First-principles data

1. BaCa4Se2Te3 [Cm]: r²SCAN+SOC (remark: doubtful: it includes the strain energy of another functional's geometry) formation enthalpy -2.06 eV per atom
2. FeK2O4Tl [I-4]: N12 (remark: not the ground state) formation enthalpy -1.10 eV per atom
3. GaMg2SnSr2 [P2_1/m]: PET-OMAD-S (machine-learned potential) formation enthalpy -0.46 eV per atom
4. Ta2Nb5N7 [P-6m2]: r2SCAN formation enthalpy -1.34 eV per atom
5. Hf2O5Zn [Cmcm]: MACE-MPA-0 (machine-learned potential) formation enthalpy -3.13 eV per atom
6. CrCs4S3Se [Cm]: r2SCAN formation enthalpy -1.22 eV per atom
7. Ag2GeS3 [Cc]: PET-OMAD-S (machine-learned potential) formation enthalpy -0.23 eV per atom [measured: Ag2GeS3 (Cmc21): formation enthalpy = -198 kJ/mol (298 K, EMF)]
8. Al2C3N3Ti8 [P-3m1]: LDA (remark: doubtful: it includes the strain energy of another functional's geometry) formation enthalpy -1.34 eV per atom
9. HgN2V12Zn3 [I4mm]: r2SCAN formation enthalpy -0.33 eV per atom
10. AgAl2AuO4 [C2/m]: r2SCAN formation enthalpy -2.20 eV per atom
11. Br2CdCl4RbSb [C2]: PET-OMat-S (machine-learned potential) formation enthalpy -1.31 eV per atom
12. V3Ru4Zn [R-3m]: PBEsol formation enthalpy -0.30 eV per atom
13. CoGaY [P-62m]: SevenNet-0 (machine-learned potential) formation enthalpy -0.48 eV per atom
14. LaLuCu2O6 [R32]: BEEF-vdW formation enthalpy -1.98 eV per atom
15. GeRhSc [Pnma]: PBEsol formation enthalpy -1.04 eV per atom
16. hafnon (hafnium silicate): LDA (remark: doubtful: it includes the strain energy of another functional's geometry) formation enthalpy -3.64 eV per atom [measured: formation enthalpy = -2050.6 kJ/mol (hafnon (zircon structure), 298 K, drop solution calorimetry)]
17. Rh21Ni2Pt [Immm]: PBEsol formation enthalpy 0.02 eV per atom
18. C2TeY4 [R-3m]: HSE06 (remark: doubtful: it includes the strain energy of another functional's geometry) formation enthalpy -0.76 eV per atom
19. HfPtS4 [C2/m], two-dimensional structure, layer number N = 1: HSE06+D3(BJ) (remark: doubtful: it includes the strain energy of another functional's geometry) formation enthalpy -1.02 eV per atom
20. BaCuSi [P213]: r2SCAN formation enthalpy -0.36 eV per atom
21. WHfTe4 [Cm]: LDA (remark: doubtful: it includes the strain energy of another functional's geometry) formation enthalpy -0.32 eV per atom
22. CsRbNbCl4Br2 [I-4m2]: r2SCAN formation enthalpy -1.82 eV per atom
23. MoRh3Al2 [P4/mmm]: WC (remark: doubtful: it includes the strain energy of another functional's geometry) formation enthalpy -0.75 eV per atom
24. PtSSe [C2/m]: PET-MAD-S 1.6 (machine-learned potential) (remark: doubtful: it includes the strain energy of another functional's geometry) formation enthalpy -0.46 eV per atom
25. K2Li2SnTe4 [Fmm2]: r2SCAN (remark: doubtful: it includes the strain energy of another functional's geometry) formation enthalpy -0.95 eV per atom
26. Cr8V [I4/mmm]: HSE06 (remark: doubtful: it includes the strain energy of another functional's geometry) formation enthalpy 0.88 eV per atom
27. α-O4Sr2V [I4/mmm]: r2SCAN formation enthalpy -3.08 eV per atom
28. ordered HfSe1.5Te0.5 [Pm]: r²SCAN+rVV10 (remark: doubtful: it includes the strain energy of another functional's geometry) formation enthalpy -1.40 eV per atom
29. GaGeLaZn2 [Imm2]: PBEsol formation enthalpy -0.50 eV per atom
30. CuMg2 [Fddd]: PBEsol formation enthalpy -0.10 eV per atom [measured: formation enthalpy = -26.4 kJ/mol (powder, solution calorimetry in liquid tin)]
31. CrNb2Ru3 [R-3m]: RPA@PBEsol (remark: doubtful: it includes the strain energy of another functional's geometry) formation enthalpy -0.11 eV per atom
32. Zr8Cr3Pt [C222]: optPBE-vdW (remark: doubtful: it includes the strain energy of another functional's geometry) formation enthalpy -0.06 eV per atom